{"compound": "Cd2CaSb2", "space_group": "P-3m1", "method": "HSE06", "HSE06 bulk modulus [GPa]": 43, "elastic shear modulus μ at the HSE06 level [GPa]": 24, "E (HSE06) [GPa]": 60}
{"compound": "BaNa4Sb2", "space_group": "R-3m", "method": "HSE06", "HSE06 bulk modulus [GPa]": 24.1, "elastic shear modulus μ at the HSE06 level [GPa]": 16, "E (HSE06) [GPa]": 40}
{"compound": "CdMgO2", "space_group": "R-3m", "method": "HSE06", "HSE06 bulk modulus [GPa]": 152.6, "elastic shear modulus μ at the HSE06 level [GPa]": 76, "E (HSE06) [GPa]": 196}
{"compound": "CuV2O6", "space_group": "P-1", "method": "HSE06", "remark": "relaxed again to a volume 8% larger than its try's", "HSE06 bulk modulus [GPa]": 43, "elastic shear modulus μ at the HSE06 level [GPa]": 31, "E (HSE06) [GPa]": 76}
{"compound": "In2Ba3O5F2", "space_group": "I4/mmm", "method": "HSE06", "HSE06 bulk modulus [GPa]": 94.9, "elastic shear modulus μ at the HSE06 level [GPa]": 39, "E (HSE06) [GPa]": 103}
{"compound": "In3AgSb2Te2", "space_group": "P-4m2", "method": "HSE06", "HSE06 bulk modulus [GPa]": 42, "elastic shear modulus μ at the HSE06 level [GPa]": 19, "E (HSE06) [GPa]": 49}
{"compound": "double perovskite La2LiSbO6", "method": "HSE06", "HSE06 bulk modulus [GPa]": 97.4, "elastic shear modulus μ at the HSE06 level [GPa]": 56, "E (HSE06) [GPa]": 141}
{"compound": "Zn2Si2AsP3", "space_group": "C2", "method": "HSE06", "HSE06 bulk modulus [GPa]": 88, "elastic shear modulus μ at the HSE06 level [GPa]": 55, "E (HSE06) [GPa]": 136.3}
{"compound": "Ba2Zn(PO4)2", "space_group": "C2/m", "method": "HSE06", "HSE06 bulk modulus [GPa]": 63.3, "elastic shear modulus μ at the HSE06 level [GPa]": 23, "E (HSE06) [GPa]": 62}
{"compound": "Al2Ag2Te3S", "space_group": "C2", "method": "HSE06+D3", "HSE06 bulk modulus [GPa]": 55, "elastic shear modulus μ at the HSE06 level [GPa]": 17, "E (HSE06) [GPa]": 47, "average elastic wave velocity v_m [km/s]": 2.038, "minimum single-crystal shear modulus G_min [GPa]": 9.6}
{"compound": "Zn2TeSe", "space_group": "P-4m2", "method": "HSE06+D3", "HSE06 bulk modulus [GPa]": 61, "elastic shear modulus μ at the HSE06 level [GPa]": 27, "E (HSE06) [GPa]": 70, "average elastic wave velocity v_m [km/s]": 2.435, "minimum single-crystal shear modulus G_min [GPa]": 16.6}
{"compound": "Cu2Sr2O5", "space_group": "Pna21", "method": "HSE06", "HSE06 bulk modulus [GPa]": 64, "elastic shear modulus μ at the HSE06 level [GPa]": 32, "E (HSE06) [GPa]": 81}
{"compound": "Cd3ZnTe4", "space_group": "I-42m", "method": "HSE06+D3", "HSE06 bulk modulus [GPa]": 48, "elastic shear modulus μ at the HSE06 level [GPa]": 16, "E (HSE06) [GPa]": 44, "average elastic wave velocity v_m [km/s]": 1.852, "minimum single-crystal shear modulus G_min [GPa]": 9.6}
{"compound": "Sr2Zn3As2O2", "space_group": "I4/mmm", "method": "HSE06", "HSE06 bulk modulus [GPa]": 72.3, "elastic shear modulus μ at the HSE06 level [GPa]": 46, "E (HSE06) [GPa]": 115}
{"compound": "LuSb3O9", "space_group": "P21/m", "method": "HSE06", "HSE06 bulk modulus [GPa]": 159, "elastic shear modulus μ at the HSE06 level [GPa]": 94, "E (HSE06) [GPa]": 235}
{"compound": "Bi2SbTe3", "space_group": "P-3m1", "method": "HSE06+D3", "HSE06 bulk modulus [GPa]": 47, "elastic shear modulus μ at the HSE06 level [GPa]": 29, "E (HSE06) [GPa]": 71.8}
{"compound": "CaLaAlO4", "space_group": "I4mm", "method": "HSE06", "HSE06 bulk modulus [GPa]": 169, "elastic shear modulus μ at the HSE06 level [GPa]": 92, "E (HSE06) [GPa]": 234}
{"compound": "CsErZnTe3", "space_group": "Cmcm", "method": "HSE06+D3", "HSE06 bulk modulus [GPa]": 25, "elastic shear modulus μ at the HSE06 level [GPa]": 17, "E (HSE06) [GPa]": 42, "average elastic wave velocity v_m [km/s]": 1.851, "minimum single-crystal shear modulus G_min [GPa]": 10.8}
{"compound": "GaCdCuS3", "space_group": "Cc", "method": "HSE06+D3", "HSE06 bulk modulus [GPa]": 78, "elastic shear modulus μ at the HSE06 level [GPa]": 28, "E (HSE06) [GPa]": 74, "average elastic wave velocity v_m [km/s]": 2.717, "minimum single-crystal shear modulus G_min [GPa]": 15.6}
{"compound": "CuTiF6", "space_group": "P-1", "method": "HSE06", "remark": "relaxed again to a b axis 10% longer than its try's", "HSE06 bulk modulus [GPa]": 15, "elastic shear modulus μ at the HSE06 level [GPa]": 21, "E (HSE06) [GPa]": 44}
{"compound": "zinc indium telluride", "space_group": "I-4", "method": "HSE06+D3", "HSE06 bulk modulus [GPa]": 34, "elastic shear modulus μ at the HSE06 level [GPa]": 20, "E (HSE06) [GPa]": 49, "average elastic wave velocity v_m [km/s]": 2.011, "minimum single-crystal shear modulus G_min [GPa]": 11.2}
{"compound": "Sc2KF7", "space_group": "Cmmm", "method": "HSE06", "HSE06 bulk modulus [GPa]": 79, "elastic shear modulus μ at the HSE06 level [GPa]": 36, "E (HSE06) [GPa]": 94}
{"compound": "FeSi-type osmium monosilicide", "space_group": "P213", "method": "HSE06", "HSE06 bulk modulus [GPa]": 246.9, "elastic shear modulus μ at the HSE06 level [GPa]": 105, "E (HSE06) [GPa]": 276}
{"compound": "Hg3Ga2Se6", "space_group": "R3", "method": "HSE06", "HSE06 bulk modulus [GPa]": 34.7, "elastic shear modulus μ at the HSE06 level [GPa]": 16, "E (HSE06) [GPa]": 42}
{"compound": "Ti3Fe7O15", "space_group": "Cc", "method": "HSE06", "HSE06 bulk modulus [GPa]": 196.7, "elastic shear modulus μ at the HSE06 level [GPa]": 77, "E (HSE06) [GPa]": 204}
{"compound": "B1 scandium monosulfide", "method": "HSE06", "HSE06 bulk modulus [GPa]": 111, "elastic shear modulus μ at the HSE06 level [GPa]": 57, "E (HSE06) [GPa]": 146}
{"compound": "TlSe-type TlInTe2", "space_group": "I4/mcm", "expt.": "bulk modulus = 19.4 GPa (tetragonal TlSe-type (B37), powder, high-pressure synchrotron XRD)", "method": "HSE06+D3", "HSE06 bulk modulus [GPa]": 29, "elastic shear modulus μ at the HSE06 level [GPa]": 20, "E (HSE06) [GPa]": 48, "average elastic wave velocity v_m [km/s]": 1.756, "minimum single-crystal shear modulus G_min [GPa]": 15.2}
{"compound": "YAP (yttrium orthoaluminate)", "expt.": "bulk modulus = 192 GPa", "method": "HSE06", "HSE06 bulk modulus [GPa]": 210.1, "elastic shear modulus μ at the HSE06 level [GPa]": 125, "E (HSE06) [GPa]": 314}
{"compound": "chalcopyrite LiGaTe2", "space_group": "I-42d", "method": "HSE06", "HSE06 bulk modulus [GPa]": 29, "elastic shear modulus μ at the HSE06 level [GPa]": 15, "E (HSE06) [GPa]": 37.8}
{"compound": "double perovskite NbScBa2O6", "space_group": "Fm-3m", "method": "HSE06", "HSE06 bulk modulus [GPa]": 161.2, "elastic shear modulus μ at the HSE06 level [GPa]": 101, "E (HSE06) [GPa]": 251}
{"compound": "wurtzite mercury sulfide", "space_group": "P63mc", "expt.": "HgS (α (cinnabar), P3121): bulk modulus = 19.4 GPa (298 K)", "method": "HSE06", "HSE06 bulk modulus [GPa]": 58, "elastic shear modulus μ at the HSE06 level [GPa]": 18, "E (HSE06) [GPa]": 49}
{"compound": "ordered inverse spinel zinc orthotitanate", "expt.": "Zn2TiO4 (alloy, Fd-3m): bulk modulus = 162 GPa (synchrotron XRD in a diamond-anvil cell)", "method": "HSE06", "HSE06 bulk modulus [GPa]": 177, "elastic shear modulus μ at the HSE06 level [GPa]": 69, "E (HSE06) [GPa]": 184}